Calculated properties

Compound; Space group; Case; Method; Remark; Result; lab value
Cd2SnO4; Pbam; neutral Sn vacancy, 28-atom cell; LDA; -; "M_tot per cell 4 Bohr magnetons; maximum site-projected spin moment 0.535 Bohr magnetons"; -
monoclinic Cu2HgSnSSe3; Cm; Se-site Cl (site 1 of 2), 1/12 substitution; r2SCAN; -; ΔE_sub 0.17 eV; -
orthorhombic CdZn7Se2Te6; Pmm2; neutral Te vacancy (site 3 of 4), simulation box of 32 atoms; PBEsol0; -; "theoretical maximum bandgap in the neighbourhood of the Fermi energy 1.965 eV; theoretical energy gap between occupied and unoccupied states 1.965 eV"; -
half-Heusler ZrPdGe(110) surface; -; film 6.5 angstroms in thickness; HSE06; -; theoretical band gap Eg 0.00 eV; -
monoclinic ordered GaP0.8Sb0.2; Cm; neutral Ga vacancy (site 5 of 5), simulation box of 30 atoms; r2SCAN; -; "theoretical maximum bandgap in the neighbourhood of the Fermi energy 1.116 eV; theoretical energy gap between occupied and unoccupied states 0.000 eV"; -
Ag3In2GaSe6; C2; Zn substituting for In (site 1 of 3), 1 in 4; PBEsol; -; ΔE_sub 0.42 eV; -
hexagonal Ti4CrAlC2(11-20) surface; P-6m2; film 6.0 angstroms in thickness; PBEsol; doubtful; WF 3.37 eV; -
BeTe; P42/mnm; Bi substituting for Te, 1 in 16; PBEsol+D3; doubtful: it includes the strain energy of another functional's geometry; ΔE_sub 2.19 eV; -
Fe2Ga2S5; P-3m1; -; r2SCAN; "not the ground state; doubtful: it includes the strain energy of another functional's geometry"; ΔEf -0.65 eV per atom; -
rhombohedral KZn2BO3Br2; R32; O-site As, 1/12 substitution; DD-RSH-CAM; doubtful; theoretical maximum bandgap in the neighbourhood of the Fermi energy 3.856 eV; undoped KZn2BO3Br2 (R32): optical gap = 5.93 eV (UV absorption)
rhombohedral Y8SiTe3Se3; R-3m; neutral antisite Te on the Se sublattice, vs. pure elements, 30 atoms/cell; HSE06; doubtful: it includes the strain energy of another functional's geometry; defect formation enthalpy ΔHf 1.13 eV; -
hexagonal SrPdP; P-6m2; -; r2SCAN+D3(BJ)-ATM+SOC; -; volume 21.8 Å³/atom; -